Crystal; Space group; Case; Method; Result; observed
cubic BaSi2; -; -2% (111) biaxial strain; MACE-MPA-0 (machine-learned potential); V/N 24.7 Å3/atom; unstrained BaSi2 (P-3m1): volume = 25.20 Å³/atom (diffraction)
Si4GeSn3; R3m, No. 160; -1% (0001) biaxial strain; HSE06; "near-Fermi-level density of states (DOS, window half-width ≈ 0.2 eV) 0.131 states/eV per atom; E_strain 2.294 meV atom⁻¹; average of the two in-plane principal stresses (tension taken as positive) -1.328 GPa"; -
HgHf2Ti; P4/mmm, No. 123; -; LDA; V/N 19.1 Å3/atom; -
ScHfIr2; I4/mmm, No. 139; -; r2SCAN; V/N 17.0 Å3/atom; -